| formula | space group | case | theory | remark | result | lab value |
|---|---|---|---|---|---|---|
| AgP<sub>2</sub>VS<sub>6</sub> | P2/c, no. 13 | - | r2SCAN+D3(BJ) | not the ground state | magnetic moment per atom 0.20 μB per atom | - |
| BaCuBiSe<sub>3</sub> | P2<sub>1</sub>/m, no. 11 | (010) face, film thickness 6.2 Å | r2SCAN+SOC | - | ionization energy 4.35 eV | - |
| MgPd<sub>6</sub>Zn<sub>5</sub> | Cmmm, no. 65 | (010) face, film thickness 12.3 Å | r²SCAN | - | workfunction 4.40 eV | - |
| Ru2CoAl3 | P4/nmm | neutral Ru-on-Al antisite (8-fold site), 24-atom cell | r²SCAN | doubtful | total spin magnetic moment of the cell 2.323 μ_B | - |
| Pd<sub>5</sub>CuGa<sub>6</sub> | Cmmm, no. 65 | (010) face, film thickness 6.5 Å | r2SCAN+D3(BJ) | - | specific surface energy 1.23 J/m^2 | - |
| Ge2SSe3 | Cm | As substituting for Se (site 3 of 3), 8.33% As | r2SCAN+D3(BJ) | - | lattice parameter a 10.95 Å; b-axis lattice constant 6.065 Å; unit-cell parameter c 6.042 Å; doped-site bond distance d<sub>avg</sub>, averaged over the 2 nearest neighbours 2.431 Å; change in average atomic volume -0.731 % | - |
| MnTiF<sub>6</sub> | Fm-3m, no. 225 | He<sub>i</sub>[0], 32-atom cell, μ<sub>i</sub> = μ<sub>i</sub>(pure element) | r2SCAN+rVV10 | - | energy of formation -0.04 eV | - |
| Sc<sub>5</sub>GeSe<sub>5</sub> | C2/m, no. 12 | (100) face, film thickness 11.4 Å | GGA-PBEsol | - | N(E) within ~0.2 eV of E<sub>F</sub> 0.298 states/eV per atom | - |
| ordered Ba<sub>0.25</sub>Ca<sub>0.75</sub>Al<sub>2</sub> | R3m, no. 160 | V<sub>Al</sub>[0] (site 3 of 4), 48-atom cell, μ<sub>i</sub> = μ<sub>i</sub>(pure element) | GGA-PBEsol | - | energy of formation 1.33 eV | - |
| ZrSn<sub>2</sub>S<sub>2</sub>Se<sub>4</sub> | C2/m, no. 12 | - | SevenNet-l3i5+D3(BJ) (machine-learned potential) | without LO-TO splitting | highest phonon wavenumber at q = 0 (without LO–TO splitting) 291 cm⁻¹ | - |
| In2Ga2BAs5 | I-4m2 | - | SCAN0 | - | calculated width of the largest electronic gap close to E<sub>F</sub> 1.410 eV; calculated HOMO-LUMO gap 1.410 eV | - |
| KSe | P-62m, no. 189 | K<sub>i</sub>[0], 36-atom cell, K-rich growth conditions | PET-OMat-S+D3(BJ) (machine-learned potential) | - | energy of formation -0.80 eV | - |
| K<sub>2</sub>Cd<sub>3</sub>SnP<sub>4</sub> | Cm, no. 8 | (010) face, film thickness 4.3 Å | HISS | - | calculated minimum direct band gap 1.835 eV | - |
| Hf<sub>2</sub>TiN<sub>2</sub> | C2/m, no. 12 | (001) face, film thickness 22.5 Å | HSE | - | workfunction 3.08 eV | - |
| LaY5Bi6 | C2/m | (010) surface, 20.0 Å film | HISS | - | N(E) within ~0.2 eV of E<sub>F</sub> 0.139 states/eV per atom | - |
| Cd<sub>5</sub>Zn<sub>2</sub>S<sub>7</sub> | Cm, no. 8 | - | r²SCAN | - | calculated width of the largest electronic gap close to E<sub>F</sub> 1.728 eV; calculated HOMO-LUMO gap 1.728 eV | - |
| Hf<sub>5</sub>Te<sub>8</sub> | C2/m, no. 12 | V<sub>Hf</sub>[0] (site 3 of 3), 26 atoms per supercell | r²SCAN | - | average nearest-neighbor outward relaxation at the defect site -0.046 Å; maximum change in position of a host atom 0.116 Å | - |
| Sr<sub>2</sub>SiS<sub>4</sub> | Ama2, no. 40 | - | DFT-LDA | - | calculated width of the largest electronic gap close to E<sub>F</sub> 3.224 eV; calculated HOMO-LUMO gap 3.224 eV | Sr2SiS4 (monoclinic P21/m): band gap 4.35 eV (powder, diffuse reflectance) |
| Hf<sub>4</sub>C<sub>3</sub>Sb | P6<sub>3</sub>/mmc, no. 194 | - | r2SCAN+D3(BJ)-ATM | doubtful | N(E) within ~0.4 eV of E<sub>F</sub> 0.323 states/eV per atom | - |
| Fe<sub>2</sub>Pd<sub>5</sub> | C2/c, no. 15 | (001) face, film thickness 7.0 Å | r²SCAN | doubtful: it includes the strain energy of another functional's geometry | specific surface energy 1.80 J/m^2 | - |
| TaNbMoMn | F-43m, no. 216 | Mn<sub>Mo</sub>[0], 32 atoms per supercell | r²SCAN | - | average nearest-neighbor outward relaxation at the defect site -0.037 Å; maximum change in position of a host atom 0.041 Å | - |
| CaMnAsH | P4/nmm | - | DFT-LDA | doubtful: it includes the strain energy of another functional's geometry | heat of formation -0.68 eV atom⁻¹ | - |
| NaRuBi2O6 | R3 | neutral Na interstitial, 30-atom cell, from the pure elements | MS0 | doubtful: it includes the strain energy of another functional's geometry | energy of formation -0.51 eV | - |
| InSbSTe2 | Pm | - | MS-PBEl | - | effective mass of electrons 0.22 m0 | - |
| LaCu<sub>2</sub>InO<sub>4</sub> | P-3m1, no. 164 | V<sub>O</sub>[0] (site 2 of 2), 32 atoms per supercell | rSCAN | - | calculated width of the largest electronic gap close to E<sub>F</sub> 1.244 eV; calculated HOMO-LUMO gap 1.244 eV | - |
| PdZn<sub>7</sub> | Fm-3m, no. 225 | O<sub>i</sub>[0], 32-atom cell, Pd-rich growth conditions | HSE | doubtful: it includes the strain energy of another functional's geometry | energy of formation -0.76 eV | - |
| Ag3Cu | P-6m2 | (11-20) surface, 7.0 Å film | PET-OMAD-S (machine-learned potential) | doubtful: the cells may differ in a second way, such as a distortion that only some of them made, so their differences needn't come from the stated change | specific surface energy 1.18 J/m^2 | - |
| Sr<sub>2</sub>MgAu<sub>4</sub>In<sub>3</sub> | C222, no. 21 | Cd<sub>Au</sub> (site 1 of 3), 1 in every 12 substituted | mBEEF | doubtful: it includes the strain energy of another functional's geometry | ΔE<sub>sub</sub> 0.57 eV | - |
| Zr<sub>8</sub>Ga<sub>4</sub>CN<sub>3</sub> | P-3m1, no. 164 | V<sub>Zr</sub>[0] (site 4 of 4), 48 atoms per supercell | HSE | - | N(E) within ~0.4 eV of E<sub>F</sub> 0.289 states/eV per atom | - |
| K2TeBr4I2 | C2/m | (001) surface, 12.9 Å film | HISS | - | conduction band minimum below the vacuum level 3.71 eV | - |
| SrRh<sub>4</sub>Si<sub>3</sub> | P4/mmm, no. 123 | Sr<sub>i</sub>[0], 32 atoms per supercell | HSE | - | N(E) within ~0.4 eV of E<sub>F</sub> 0.340 states/eV per atom | - |
| HfPdGe | P6<sub>3</sub>mc, no. 186 | Sn<sub>Ge</sub>, 1 in every 12 substituted | r²SCAN | - | N(E) within ~0.4 eV of E<sub>F</sub> 0.238 states/eV per atom | - |